formula	space group	system	experiment	theory	remark	calculated band gap [eV]
silicon carbide	No. 156	+3% biaxial strain in the (11-20) plane	unstrained SiC (4H, P63mc): band gap 3.23 eV (300 K)	GFN1-xTB (tight binding)	-	2.1
GeSi4C5	No. 160	on the lattice of SnSi4C5	-	HSE	-	2.1
NaIn2I3	No. 71	-	-	mTASK	-	3.2
scandium antimonide	No. 194	at 2 GPa	-	HSE	-	0.0
Ba2ErBiO6	No. 225	on the lattice of Ba2ErSbO6	-	HSE	doubtful: the run may have ended in a false, metastable or unconverged electronic or spin state	0.0
CrS2	Pa-3	-	-	r²SCAN	-	0.0
FrOsF6	No. 166	+1% biaxial strain in the (10-10) plane	-	r²SCANh	-	3.3
Al5P2As3	No. 119	-	-	PBE0	-	2.8
CuAg2C3N3S3	Cm	+3.6% biaxial strain in the (001) plane, other dimensions held	-	HSE	-	3.2
AlBNP	Pmm2	+2.4% uniaxial strain along [001], other dimensions held	-	HSE	-	0.0
GeSi5	No. 44	on the lattice of SnSi5	-	HSE	-	1.2
MgZn3S4	No. 156	on the lattice of MgCd3S4	Zn0.75Mg0.25S (alloy, P63mc): band gap 3.95 eV (film, 300 K, optical transmission)	LDA	-	1.5
ZnRuGa	Pmmm	on the lattice of MgRuGa	-	SOGGA	-	0.0
InRhTe2	No. 166	-	-	HSE12s	-	0.0
lanthanum yttrium oxide	No. 148	-	-	HSE	-	5.5
BaScS2F	No. 123	-	-	HSE	-	2.3